Simulation summary

PBE0 gives CuAu-I ordered In0.5Ga0.5As (P-4m2, No. 115) a calculated smallest direct gap of 1.311 eV. When In0.5Ga0.5As (alloy, F-43m) is measured, the band gap is 0.81 eV.
GGA-PBE predicts that a two-dimensional crystal of HfSeTe (remark: doubtful: the gap is so narrow that the bands may be crossed or inverted) has a calculated smallest direct gap of 0.244 eV.
HSE06@PBE predicts that ordered SnCd2Se1.5Te1.5 (P3m1, No. 156) has a calculated smallest direct gap of 1.024 eV.
mBJ predicts that SnSi5 (Imm2, No. 44) (-3% biaxial strain in the (001) plane) has a calculated smallest direct gap of 1.023 eV.
HSE gives strontium peroxide (Cmmm, No. 65) (at 4 GPa) a calculated smallest direct gap of 4.836 eV.
GGA-PBE gives ordered Hf0.5Ti0.5S2 (P-3m1, No. 164) (-2% biaxial strain in the (0001) plane) (remark: doubtful: the gap is so narrow that the bands may be crossed or inverted) a calculated smallest direct gap of 0.440 eV.
PBE+D3(BJ) gives Sb2STe2 (R3m, No. 160) (at 3 GPa) a calculated smallest direct gap of 0.230 eV.
GGA-PBE predicts that titania (Fm-3m, No. 225) (on the lattice of HfO2) has a calculated smallest direct gap of 1.456 eV. Experiment gives unstrained TiO2 (anatase, I41/amd) a smallest direct gap of 3.5 eV.
HSE predicts that Hf4N4SO (Cm, No. 8) has a calculated smallest direct gap of 4.313 eV.
GGA-PBE predicts that pseudobrookite-type magnesium dititanate (+1% biaxial strain in the (100) plane) has a calculated smallest direct gap of 2.815 eV. In the lab, unstrained MgTi2O5 (Cmcm) shows a band gap of 3.6 eV (298 K).
HSE06@PBE predicts that ordered Sn0.5Ge0.25Si0.25O2 (Cmm2, No. 35) has a calculated smallest direct gap of 2.940 eV.
optB88-vdW gives a sheet of GeSb2S4 (-0.5% biaxial strain in its plane) a calculated smallest direct gap of 0.503 eV.
HSE06@PBE gives AlGaInN3 (P3m1, No. 156) (+0.75% biaxial strain in the (0001) plane) a calculated smallest direct gap of 1.882 eV.
GW (G₀W₀@LDA) gives ordered W0.5Mo0.5Se1.5Te0.5 (P3m1, No. 156) (-2.25% uniaxial strain along [1-100], other dimensions held) (remark: doubtful) a calculated smallest direct gap of 1.197 eV.
HSEsol gives gallium(III) nitride (Fmm2, No. 42) (at 1.5 GPa) a calculated smallest direct gap of 2.715 eV. As measured, GaN (P63mc) at ambient pressure has a band gap of 3.4 eV (bulk).
HSE predicts that ordered Ba0.5Sr0.5TiO3 (Amm2, No. 38) (on the lattice of BaSrHf2O6) has a calculated smallest direct gap of 4.222 eV. Measurements on Ba0.5Sr0.5TiO3 (alloy, Pm-3m) find a smallest direct gap of 3.96 eV (film, optical transmittance).
HSE06@PBE predicts that W2Mo2S7Se (P3m1) (at 2 GPa) has a calculated smallest direct gap of 1.749 eV.
GGA-PBEsol predicts that SnSi2O6 (C2, No. 5) (+1.6% biaxial strain in the (001) plane) has a calculated smallest direct gap of 3.485 eV.
GLLB-SC predicts that AlGaScY2N5 (Cm, No. 8) (-1.5% uniaxial strain along [100]) has a calculated smallest direct gap of 3.102 eV.
revTPSS predicts that In2Ga3YN6 (P3m1) (+1.5% biaxial strain in the (0001) plane) has a calculated smallest direct gap of 0.454 eV.
HSEsol predicts that TiBi2ZnO6 (R3, No. 146) has a calculated smallest direct gap of 4.010 eV.
HSE06@PBE predicts that Ca3SiSe (Imma, No. 74) (-1% biaxial strain in the (001) plane) has a calculated smallest direct gap of 0.971 eV.
HSE06@PBE gives Ta2SrBa3O9 (P-3m1, No. 164) (+1% biaxial strain in the (11-20) plane) a calculated smallest direct gap of 5.279 eV.
LDA gives Al3P2As (P3m1, No. 156) a calculated smallest direct gap of 2.381 eV.
LDA predicts that aluminum nitride (F-43m, No. 216) has a calculated smallest direct gap of 4.336 eV. Experimentally, AlN (F-43m) has a smallest direct gap of 5.93 eV (film, spectroscopic ellipsometry).
HSE06@PBE gives OsCa2H6 (Fm-3m, No. 225) a calculated smallest direct gap of 4.048 eV.
HSE gives ordered Hf0.25Zr0.75O2 (Immm, No. 71) a calculated smallest direct gap of 5.240 eV.
PBE0@PBE gives SnZrPb2O6 (P4mm, No. 99) (-2.25% biaxial strain in the (100) plane) a calculated smallest direct gap of 4.241 eV.
HSE06@PBE predicts that Ga3AlN4 (P3m1) (-0.5% biaxial strain in the (0001) plane) has a calculated smallest direct gap of 3.872 eV. When Ga3AlN4 (alloy, P63mc) is measured, the band gap is 3.95 eV (film, 106 nm, 300 K, spectroscopic ellipsometry).
HSE gives Ba2CaHf3O9 (P-3m1) a calculated smallest direct gap of 5.437 eV.
GW (G₀W₀@PBE) predicts that ordered AlP0.75As0.25 (Amm2, No. 38) has a calculated smallest direct gap of 2.151 eV.
GW (G₀W₀@PBE) predicts that cubic perovskite BTO has a calculated smallest direct gap of 3.184 eV. Measurements on it find a band gap of 3.41 eV (thermal gap from high-temperature equilibrium conductivity (above 600 C), conductivity minimum vs PO2).